C5H6N6S4 (P-1): theory against experiment

Volume: calculated: r²SCAN+rVV10 11.69 Å³/atom | experiment: 12.37 Å³/atom (298 K, diffraction)